Calculated properties

r²SCAN run on orthorhombic calcium indium fluoride (CaInF5) (Immm) finished: bulk modulus = 74 GPa
r²SCAN+rVV10 run on InTeSe3 (P21/m) finished: states at the Fermi level = 0.10 per eV per atom
r²SCAN+rVV10 run on monoclinic Ba4 Ge1 I3 (P2/c) finished: volume = 42.6 Å³ per atom
r²SCAN+U run on KBa2Cr2F11 (I4/mmm) finished: net magnetic moment = 0.00 μB per atom
r²SCAN+rVV10 run on triclinic Er2 O13 Te5 (P-1) finished: volume = 14.8 Å³ per atom [measured: volume 15.19 Å³/atom (diffraction)]
r²SCAN run on orthorhombic Nb12ZnSn3 intermetallic (Pmmm) finished: states at the Fermi level = 1.44 per eV per atom
r²SCAN+rVV10 run on monoclinic As1 Sb3 Se2 Y6 (C2/m) finished: electrons per atom (filled shells, Y 4d) = 2.0, electrons per atom (filled shells, Sb 5s) = 1.5, band centre from the Fermi level (filled shells, Sb 5s) = -9.80 eV, electrons per atom (filled shells, Sb 5p) = 3.9, band centre from the Fermi level (filled shells, Sb 5p) = -2.86 eV, electrons per atom (filled shells, As 4s) = 1.5
r²SCAN run on monoclinic lithium rhenium hydride (Li2ReH9) (Cm) finished: mean Bader charge (Li) = 0.91 e, mean Bader charge (Re) = 1.17 e, mean Bader charge (H) = -0.33 e